Computed values

Within r2SCAN+rVV10, KBaSb (F4̄3m) is found to have a shear modulus of 10 GPa and a modulus of elasticity in tension of 26 GPa.
Within r2SCAN, UZr₃C₄ (I4₁32) (remark: the magnetic order is undecided) is found to have a maximum local magnetic moment of 0.17 μ_B, a μ_0M_s of 0.02 T, a Fermi-level spin polarization magnitude of 11 % and an energy gain of the FM state over the most stable alternative spin configuration of 4 meV per magnetic atom.
Sc₄Zr₁₄C₁₆SeCl₃ (P3̄m1) was studied in a learned potential, on a structure that the potential relaxed and DFT didn't, where its volume after relaxation with a machine-learning interatomic potential instead of DFT equals 14.33 Å3/atom, its MLFF formation energy E_form of the MLFF-optimised structure without DFT re-optimisation equals -1.157 eV/atom and its MLP-predicted formation energy with respect to competing phases for a structure relaxed by the MLP only, without DFT equals 65 meV per atom.
TiNb₇N₁₂ (Pmm2) was studied in r2SCAN, where its density ρ equals 7.06 g/cm3, its decomposition energy ΔEd (compound minus competing phases) equals 82 meV per atom, its atomisation energy per atom equals 6.49 eV/atom and its density of states at the Fermi energy equals 0.20 per eV per atom.
Within r2SCAN, Th₃InN(211) surface (Pm3̄m) is found to have a workfunction of 3.28 eV.
Within r2SCAN, LiGeSe₂ (C2/m) is found to have a cell volume per atom of 25.0 Å3/atom. Experiment gives LiGeSe2 (P-1) a volume of 23.17 Å³/atom (296 K, diffraction).
Hf4Zr3SbO16 (P1) was studied in r2SCAN, where its E_form equals -3.42 eV/atom.
Within r2SCAN, Sr₅In₃ (I4/mcm) is found to have an incompressibility of 24 GPa.
Within PBEsol, TlBi₁₂O₂₀ (I23) is found to have an incompressibility of 60 GPa.
Within an estimate of Ce³⁺'s light (PBEsol ΔSCF and a learned potential's force constants), lanthanum niobate (I4₁/a) is found to have an estimated Stokes shift for trivalent cerium of 0.29 eV and an est. emission FWHM per band (Ce³⁺ doublet, 300 K) of 247 meV.
silver tetrachlorogallate (P2₁/c) was studied in r2SCAN+rVV10, where its shear modulus equals 5 GPa and its modulus of elasticity in tension equals 14 GPa.
Within r2SCAN, C15b HfNi₅ is found to have a total magnetic moment per atom of 0.24 μB per atom.
TlGa₂₆As₂₇ (F4̄3m) was studied in r2SCANh, where its E_form equals -0.46 eV/atom.
Within r2SCAN, BaLu₂Te₄ (Pnma) is found to have a total magnetic moment per atom of 0.00 μB per atom.
CaGd₃N₄ (Pm3̄m) was studied in r2SCAN, where its maximum local magnetic moment equals 6.90 μ_B, its μ_0M_s equals 1.92 T, its Fermi-level spin polarization magnitude equals 100 % and its energy gain of the FM state over the most stable alternative spin configuration equals 36 meV per magnetic atom.
Within r2SCAN, Hf₃Ta₂Si₃B(101̄0) surface (P6₃/mcm) is found to have a workfunction of 4.75 eV.